Calculated properties

crystal & space group & case & theory & remark & result & expt. \\
\hline
AuGaZrO₄ & P1̄ & - & r2SCAN meta-GGA & - & computed minimum direct band gap 2.45 eV & - \\
Li₃GaBi₂ & Ibam & - & r2SCAN+rVV10 & - & heat of formation -0.4 eV atom⁻¹ & - \\
Ac₃Fe₂Ge₆ & P4̄m2 & - & r2SCAN meta-GGA & - & G-modulus 36 GPa; Young's modulus of elasticity 92 GPa & - \\
Be₆SiP₂S(101) slab & P4̄m2 & - & r2SCAN+rVV10 & - & surface energy 0.8 J/m² & - \\
Ni₂In₂O₅ & P1 & - & r2SCAN+U & - & largest atomic magnetic moment 1.68 μ_B; magnetisation μ0M 0.00 T; energy of the lowest non-ferromagnetic order relative to the ferromagnetic state -66 meV per magnetic atom & - \\
BiRuO₄ & P2₁ & - & r2SCAN meta-GGA & - & largest atomic magnetic moment 1.29 μ_B; magnetisation μ0M 0.00 T; energy of the lowest non-ferromagnetic order relative to the ferromagnetic state -149 meV per magnetic atom & - \\
Tl₂MoO₆ & C2/c & - & r2SCAN meta-GGA & - & D_calc 8.35 g/cm³; signed distance to the hull of all other phases (positive above) 22 meV per atom; cohesive energy per atom 4.32 eV atom⁻¹ & - \\
MgFeAs & P4/nmm & - & r2SCAN meta-GGA & - & largest atomic magnetic moment 2.90 μ_B; magnetisation μ0M 0.00 T; absolute value of the spin polarization at EF 0.00 %; energy of the lowest non-ferromagnetic order relative to the ferromagnetic state -13 meV per magnetic atom & - \\
BaGeO₂ & R3̄m & - & r2SCAN meta-GGA & - & magnetic moment 0.0 Bohr magnetons per atom & - \\
Zn3InSi & Amm2 & no spin & r2SCAN meta-GGA & - & V/N 18 Å³ per atom & - \\
La₂CoSb₃ & P4/nmm & - & r2SCAN+rVV10 & the magnetic order is undecided & largest atomic magnetic moment 1.42 μ_B; magnetisation μ0M 0.07 T; absolute value of the spin polarization at EF 12 %; energy of the lowest non-ferromagnetic order relative to the ferromagnetic state 0.0 meV per magnetic atom & - \\
Cu₇MgRh₆O₁₄ & P1̄ & - & r2SCAN meta-GGA & the magnetic order is undecided & largest atomic magnetic moment 0.65 μ_B; magnetisation μ0M 0.04 T; energy of the lowest non-ferromagnetic order relative to the ferromagnetic state 0.0 meV per magnetic atom & - \\
InTaS₄ & P2₁ & - & r2SCAN+rVV10 & - & D_calc 5.09 g/cm³; signed distance to the hull of all other phases (positive above) 324 meV per atom; cohesive energy per atom 4.50 eV atom⁻¹; total DOS at the Fermi energy 0.02 per eV per atom & - \\
Cu3(PO4)2 & P21/c & - & HSE06 hybrid DFT & - & V/N 11 Å³ per atom & Cu3(PO4)2 (P-1): volume = 10.82 Å³/atom (diffraction) \\
YScS3 & Pnma & - & r2SCAN meta-GGA & - & G-modulus 39 GPa; Young's modulus of elasticity 100 GPa & - \\
BaRuF₅ & P2₁/c & - & r2SCAN meta-GGA & - & G-modulus 18 GPa; Young's modulus of elasticity 49 GPa & - \\
K₂PtO₄ & I4/mmm & - & HSE06 hybrid DFT & - & computed minimum direct band gap 1.03 eV & - \\
Cu2FeAlO4 & R-3m & - & r2SCAN+U & - & magnetic moment 0.0 Bohr magnetons per atom & - \\
PtAu2CrO6 & P41 & - & r2SCAN+U & - & heat of formation -0.9 eV atom⁻¹ & - \\
V3Mn4Ga & Im-3m & double counting: fixed, bands: pbesol, kelvin: 600 & PBEsol+DMFT at 600 K with a fixed double counting & - & minimum of the magnetic-ion character at the VBM and at the CBM (DMFT, 0 if gapless or if the gap is set by a wide band) 0.00 % & - \\
Mg₂ZnO₃ & R3m & - & r2SCAN meta-GGA & - & magnetic moment 0.0 Bohr magnetons per atom & - \\
TaBeB & P6₃/mmc & - & r2SCAN meta-GGA & - & heat of formation -0.7 eV atom⁻¹ & - \\
MnP-type PdSi & Pnma & no spin & r2SCAN meta-GGA & - & V/N 15 Å³ per atom & PdSi (Pnma): volume = 14.51 Å³/atom (diffraction) \\
Ag2SiO5 & P4/mmm & - & r2SCAN meta-GGA & - & V/N 15 Å³ per atom & - \\